DFT results

Within GGA-PBEsol, hexagonal GaCN2 (P63/mmc) is found to have a density of states within about 0.2 eV of the Fermi level of 0.155 states/eV per atom.

rhombohedral Mg5S2Se2Te (R3m) was studied in GGA-PBEsol, where its volume equals 25.9 Å³ per atom.

monoclinic CoFe (Cm) (under uniaxial strain of +0.8% in the [100] direction) was studied in LDA, where its density of states within about 0.2 eV of the Fermi level equals 0.769 states/eV per atom, its spin polarisation near the Fermi level equals -63.43 % and its largest spin moment on one atom equals 2.717 μB. In experiments on unstrained CoFe (CuZn type, Pm-3m), the ordered moment is 3 μB (for Fe, ordered state).

Within MACE-MPA-0 (machine-learned potential), orthorhombic Al3PAsBi (Imm2) is found to have a formation energy of -0.28 eV per atom.

orthorhombic Sc2ZrAs2Se2 (Pmmm) was studied in PET-OMat-S (machine-learned potential), where its volume equals 22.8 Å³ per atom.

Within PET-MAD-S 1.6 (machine-learned potential), Na2LiClBr2 (P3m1) is found to have a volume of 22.9 Å³ per atom.

rhombohedral In2AlGaO6 (R3) was studied in PBE+D3(BJ), where its volume equals 10.9 Å³ per atom.

Within MACE-MPA-0 (machine-learned potential), monoclinic Pb2SnTiO6 (Pm) is found to have a lowest optical phonon at the zone centre (negative if imaginary) of -41.16 cm⁻¹.

orthorhombic WMn (Cmmm) was studied in MACE-MPA-0 (machine-learned potential), where its volume equals 14.0 Å³ per atom.

Within TASK, LuOI (P4/nmm) (-2% biaxial strain in the (001) plane) is found to have a calculated smallest direct gap of 5.383 eV.

trigonal Se (+1.6% [11-20] uniaxial strain, lateral dimensions fixed) was studied in LDA, where its calculated smallest direct gap equals 0.400 eV. In the lab, unstrained Se (P3221) shows a smallest direct gap of 1.95 eV (at an unstated temperature).

Within r²SCAN, rhombohedral Ta2Nb3P5 (R-3m) is found to have a density of states within about 0.2 eV of the Fermi level of 0.663 states/eV per atom.

tetragonal TiVO4 (I-4m2) (biaxially strained by +0.75% in the (001) plane) was studied in LDA, where its volume equals 10.7 Å³ per atom.

Within r²SCAN, Co2PtNi (P4/mmm) is found to have a net magnetic moment of 1.30 μB per atom.

Within GGA-PBEsol, orthorhombic Pb2STe (Pmm2) (biaxially strained by -1.5% in the (100) plane) is found to have a calculated band gap of 0.23 eV.

Within r2SCAN0, In2GaAlP4 (Pmm2) is found to have a calculated smallest direct gap of 2.943 eV.

cubic Cd3ZnS4 (P-43m) (sheared by +3% between the [001] and [110] axes) was studied in GGA-PBEsol (remark: doubtful), where its static dielectric constant equals 9.8.

cubic CuIn4GaS8 (F-43m) was studied in GGA-PBE, where its volume equals 21.9 Å³ per atom.

alpha-quartz SiO2 (P3121) was studied in GGA-PBEsol, where its lattice constant a equals 4.948 Å, its lattice constant c equals 5.441 Å, its density equals 2.594 g/cm³, its mean distance to the nearest neighbour equals 1.621 Å, its shortest distance from O to its first shell of neighbours equals 1.621 Å and its longest distance from O to its first shell of neighbours equals 1.624 Å. Experimentally, SiO2 (P3121) has a = 4.92, c = 5.403 Å (alpha-quartz, powder XRD) and a density of 2.65 g/cm³ (β-quartz (low-temperature, trigonal), 298 K).

Within GGA-PBE, trigonal Co2CuIn (P3m1) (at the lattice parameters of Co2CuAl) is found to have a density of states within about 0.2 eV of the Fermi level of 0.769 states/eV per atom, a largest spin moment on one atom of 1.642 μB, a Drude plasma energy (mean over directions) of 5.304 eV, a Drude plasma energy (in the basal plane) of 5.364 eV, a Drude plasma energy (along c) of 5.181 eV and a resistivity times mean free path, ρλ (mean over directions) of 9.154 10⁻¹⁶ Ω m².

BaAu2Se4 (I41/a) was studied in LDA, where its volume equals 26.3 Å³ per atom.

Within LDA, Pb3Si2C (I-4m2) is found to have a density of 7.642 g/cm³, a mean distance to the nearest neighbour of 2.495 Å, a lattice constant a of 4.118 Å, a lattice constant c of 17.68 Å and a mean distance from the Pb site to its 4 nearest neighbours of 2.537 Å.

hexagonal ZrN (P63/mmc) (under uniaxial strain of -1% in the [0001] direction) was studied in GGA-PBEsol, where its lowest optical phonon at the zone centre (negative if imaginary) equals 183.2 cm⁻¹.

tetragonal ZrO2 (P42/nmc) was studied in LDA, where its calculated smallest direct gap equals 4.082 eV. Experimentally, ZrO2 (tetragonal, P42/nmc) has a smallest direct gap of 5.87 eV (film, nanostructure, 5 nm layers in Al2O3 nanolaminate, Al2O3 absorption subtracted, optical transmission and reflection).

TaNbCN (P4/mmm) was studied in PET-MAD-S 1.6 (machine-learned potential), where its volume equals 11.0 Å³ per atom.

Within PBE+D3(BJ), Mg2SnSe3 (Immm) is found to have a formation energy of -0.94 eV per atom.

Within GGA-PBEsol, a two-dimensional structure of Zn2SeTe is found to have a formation energy of -0.22 eV per atom.

hexagonal SrIn2P2 (P63/mmc) (+3% [0001] uniaxial strain, lateral dimensions fixed) was studied in GGA-PBE, where its hole mass (harmonic mean over directions) equals 0.094 m_e.

Within PBE+D3(BJ)-ATM, tetragonal NbP (I41md) is found to have an elastic constant C44 of 99.30 GPa, a Poisson's ratio (Hill average) of 0.268, a longitudinal speed of sound in a polycrystal of 7.242 km/s, a transverse speed of sound in a polycrystal of 4.075 km/s and an elastic Debye temperature of 540.7 K. In experiments on it, the C44 is 109 GPa (tetragonal non-centrosymmetric, single crystal, 77 K, ultrasound pulse-echo).

Within GGA-PBE, tetragonal TiAuCu2 (P4/mmm) (biaxially strained by -3% in the (001) plane) is found to have a density of states within about 0.2 eV of the Fermi level of 0.716 states/eV per atom, a spin polarisation near the Fermi level of 22.67 % and a largest spin moment on one atom of 0.353 μB.

Within LDA, orthorhombic HfNb3N4 (Imm2) (biaxially strained by +3% in the (100) plane) is found to have a density of states within about 0.2 eV of the Fermi level of 0.362 states/eV per atom.

Within GGA-PBE, monoclinic TaMoN2 (C2/m) (-2.4% [010] uniaxial strain, lateral dimensions fixed) is found to have a mean distance to the nearest neighbour of 2.180 Å, a shortest distance from Ta to its first shell of neighbours of 2.173 Å and a longest distance from Ta to its first shell of neighbours of 2.236 Å.